Q: What does r²SCAN give for monoclinic CoNi4Ir2 (C2/m, #12)?
A: The mean Bader basin volume (Co) is 9.6 Å³, the mean Bader basin volume (Ni) is 10.4 Å³ and the mean Bader basin volume (Ir) is 15.9 Å³.

Q: What does r²SCAN give for hexagonal NdAuSb (P63/mmc, #194)?
A: The elastic constant (C11) is 138 GPa, the elastic constant (C12) is 75.4 GPa, the elastic constant (C13) is 45.7 GPa, the elastic constant (C33) is 94.7 GPa and the elastic constant (C44) is 48.4 GPa.

Q: What does r2SCAN+rVV10 give for Y6RuCl10 (P-1)?
A: The electrons per atom (filled shells, Y 4d) is 1.7, the band centre from the valence band top (filled shells, Y 4d) is -3.38 eV, the electrons per atom (filled shells, Ru 4d) is 7.4, the band centre from the valence band top (filled shells, Ru 4d) is -2.38 eV, the electrons per atom (filled shells, Cl 3p) is 5.4 and the band centre from the valence band top (filled shells, Cl 3p) is -5.91 eV.

Task: estimate the r2SCAN+rVV10 shifted to the HSE06 gap result for trigonal RbBiSnBr6 (P312, #149).
Answer: refractive index at 589 nm (across c) 2.16 and refractive index at 589 nm (along c) 2.13

Task: estimate the r²SCAN result for La5ZnIn4 (P4/mmm).
Answer: mean Bader charge (La) 1.18 e, mean Bader charge (Zn) -1.13 e and mean Bader charge (In) -1.19 e

Q: What does r²SCAN give for monoclinic Ca2TiTaN4 (P2/m, #10) (remark: metallic, and in good metals electrons carry most of the heat)?
A: The bulk over shear modulus is 1.32, the longitudinal sound speed is 7.94 km/s, the transverse sound speed is 4.87 km/s, the mean sound speed is 5.38 km/s, the Debye temperature is 703 K and the minimum lattice thermal conductivity is 1.9 W/(m K).

Q: What does r²SCAN give for orthorhombic Y2ScRuGa3Ge2 (Amm2, #38)?
A: The elastic constant (C11) is 196 GPa, the elastic constant (C12) is 76.7 GPa, the elastic constant (C13) is 66.2 GPa, the elastic constant (C22) is 149 GPa, the elastic constant (C23) is 51.4 GPa and the elastic constant (C33) is 157 GPa.

Q: What does r²SCAN give for Sc3FeAl3Si2 (P-62m)?
A: The energy of formation is -0.65 eV per atom.

Task: estimate the r²SCAN result for YbThGe2O7 (C2).
Answer: volume 14.8 Å³ per atom

Q: What does r²SCAN give for hexagonal ScNiSn (P-62m, #189)?
A: The resistivity times mean free path along worst axis is 178 ×10⁻¹⁶ Ω m².

Task: estimate the r²SCAN result for hexagonal Ti3PN2 (P63/mmc, #194).
Answer: volume 11.2 Å³ per atom

Task: estimate the r²SCAN result for tetragonal Ba2Pd4PtSb3 (P-4m2, #115).
Answer: electrons per atom (filled shells, Ba 5p) 6.0, band centre from the Fermi level (filled shells, Ba 5p) -13.27 eV, electrons per atom (filled shells, Pd 4d) 9.4, band centre from the Fermi level (filled shells, Pd 4d) -3.06 eV, electrons per atom (filled shells, Pt 5d) 9.3 and band centre from the Fermi level (filled shells, Pt 5d) -2.18 eV

Q: What does r²SCAN give for tetragonal Cu3AuZn4 (P4/mmm, #123)?
A: The theoretical band gap is 0.00 eV.

Task: estimate the r2SCAN+rVV10 result for monoclinic RbCoTiTe3 (P21/m, #11).
Answer: theoretical least direct gap 0.19 eV and theoretical band gap with spin-orbit coupling 0.07 eV

Q: What does r²SCAN give for CeOs4B4 (P42/n)?
A: The energy above hull is 0.0 meV/atom, the cohesive energy is 7.27 eV/atom, the density is 13.76 g/cm³ and the formation energy with spin-orbit coupling is -0.457 eV/atom.

Task: estimate the r²SCAN result for tetragonal SrZn4Ga3 (P4/mmm, #123).
Answer: field gradient Vzz (Sr) 2.58 ×10²¹ V/m², field gradient's asymmetry (Sr) 0.00, quadrupole coupling size (Sr) 19.0 MHz, highest NQR line (Sr) 3.17 MHz, field gradient Vzz (Zn) -1.62 ×10²¹ V/m² and field gradient's asymmetry (Zn) 0.45

Task: estimate the r²SCAN result for tetragonal SrPt2AlGe (P4/nmm, #129).
Answer: energy of formation -0.96 eV per atom

Q: What does r2SCAN+rVV10 give for C6H4ClIO2S (P21/c)?
A: The volume is 13.7 Å³ per atom.
In the lab, it shows a volume of 14.19 Å³/atom (93 K, diffraction).

Q: What does r²SCAN give for orthorhombic La3Al3Sn2 (Cmcm, #63)?
A: The reflectance (450 nm) is 49 %, the reflectance (550 nm) is 47 %, the reflectance (633 nm) is 47 % and the reflectance (650 nm) is 48 %.

Q: What does r²SCAN give for ScPd2Al (P4/mmm)?
A: The width of hyperbolic range is 0.00 eV and the mean interband ε2 from 800 to 2500 nm is 22.

Task: estimate the r2SCAN+rVV10 result for tetragonal AgFe2GaTe4 (I-42m, #121).
Answer: energy above hull 83 meV/atom, cohesive energy 3.38 eV/atom, density 5.78 g/cm³ and formation energy with spin-orbit coupling -0.110 eV/atom

Task: estimate the r²SCAN result for cubic YScNiRu (F-43m, #216).
Answer: reflectance (450 nm) 41 %, reflectance (550 nm) 42 %, reflectance (633 nm) 50 % and reflectance (650 nm) 53 %

Task: estimate the r2SCAN+rVV10 result for orthorhombic Rb2SeS (Cmcm, #63).
Answer: theoretical band gap 1.28 eV

Q: What does r²SCAN give for tetragonal Ti2Pd3Ag (P4mm, #99)?
A: The plasma frequency is 3.84 eV, the rms Fermi velocity is 5.02 ×10⁵ m/s, the resistivity times mean free path is 17.4 ×10⁻¹⁶ Ω m², the lowest plasma frequency is 2.95 eV, the highest plasma frequency is 4.22 eV and the resistivity times mean free path along best axis is 14.4 ×10⁻¹⁶ Ω m².

Task: estimate the r2SCAN+rVV10 shifted to the HSE06 gap result for orthorhombic CsLiAc2S4 (Cmcm, #63).
Answer: refractive index at long wavelengths 2.12, electronic permittivity 4.51, refractive index at 589 nm 2.21, birefringence at long wavelengths 0.031, birefringence at 589 nm 0.039 and Abbe number 17

Task: estimate the r2SCAN shifted to the HSE06 gap result for tetragonal LiSr4Si4N8F (P4nc, #104).
Answer: refractive index at long wavelengths 2.00, electronic permittivity 4.02, refractive index at 589 nm 2.05, birefringence at long wavelengths 0.002, birefringence at 589 nm 0.003 and Abbe number 31

Task: estimate the r2SCAN+U result for monoclinic KFeTc2O8 (C2/m, #12).
Answer: reflectance (450 nm) 13 %, reflectance (550 nm) 11 %, reflectance (633 nm) 9 % and reflectance (650 nm) 9 %

Q: What does r2SCAN+rVV10 shifted to the HSE06 gap give for monoclinic Ba3In2Sb4 (C2/c, #15)?
A: The theoretical onset above band gap is 0.52 eV, the onset of direct absorption at 10 per μm is 1.78 eV, the direct absorption at 589 nm is 23 per μm and the efficiency of an ideal solar cell 0.5 μm thick by direct absorption is 20.2 %.

Task: estimate the r2SCAN+rVV10 shifted to the HSE06 gap result for CsTlCaCl6 (P312).
Answer: refractive index at 589 nm (across c) 1.74 and refractive index at 589 nm (along c) 1.72

Task: estimate the r2SCAN+rVV10 result for hexagonal CsPrS2 (P63/mmc, #194).
Answer: electron density of states mass 1.3 m_e, effective density of conduction states at 300 K 3.5e+19 per cm³, distance to the next conduction band 0.24 eV, hole mass 1.6 m_e, hole density of states mass 4.4 m_e and effective density of valence states at 300 K 2.3e+20 per cm³

Task: estimate the HSE result for Cd2Cl3F (C2/m).
Answer: theoretical band gap 4.90 eV

Task: estimate the HSE result for β-YbBO3.
Answer: theoretical least direct gap 4.52 eV